Computed values

| formula | symmetry | case | theory | remark | volume [Å³ per atom] | experiment |
|---|---|---|---|---|---|---|
| CoIr3Ge4 | Pm | - | r2SCAN | - | 15 | - |
| tetragonal Rh2PtIn | #123 | - | HSE06 | - | 15 | - |
| W3Cu | Immm | - | EAM (force field) | doubtful: it relaxed to a cell whose proportions differ from the given one's by over 8% | 15 | - |
| rhombohedral In2CO | #166 | - | PBEsol | - | 15 | - |
| trigonal PdNiAgIn2 | #156 | under 8 GPa pressure | LAK | - | 18 | - |
| tetragonal thallium fluoride (TlF) | #129 | under 2 GPa pressure | LDA | - | 18 | TlF (P4/nmm) at ambient pressure: volume 21.91 Å³/atom (diffraction) |
| tetragonal ordered Mg0.5Hg0.5Te | #115 | - | HSE06 | - | 35 | - |
| tetragonal lithium thiogallate (LiGaS2) | #122 | - | HISS+SOC | - | 20 | LiGaS2 (Pna21): volume 19.90 Å³/atom (diffraction) |
| tetragonal ordered Ta0.375Nb0.625 | #123 | - | HSE06 | - | 18 | - |
| monoclinic Sr2SnI6 | #12 | (001) plane strained biaxially by -1.5% | LDA | - | 40 | - |
| orthorhombic Cs2PtS2 | #71 | - | r2SCAN | - | 29 | - |
| trigonal ordered CrS1.5Se0.5 | #156 | under 8 GPa pressure | LDA+U | - | 14 | - |
| tetragonal ordered Cd0.8Zn0.2Te | #119 | - | LDA | - | 32 | - |
| tetragonal ScTiCu4In2 | #123 | - | PET-OMat-S (machine-learned potential) | - | 16 | - |
| monoclinic Al2Ga2GeAs2Se | #5 | - | MACE-MPA-0+D3(BJ) (machine-learned potential) | - | 23 | - |
| trigonal MgHgZn2O4 | #156 | - | HSE03 | - | 13 | - |